formula & case & functional & atomic volume [A^3/atom] & experiment \\
\hline
In1 N1 & +1.6% uniaxial strain along [0001] & GFN1-xTB (tight binding) & 17.5 & unstrained In1 N1 (P63mc): volume 15.39 Å³/atom (diffraction) \\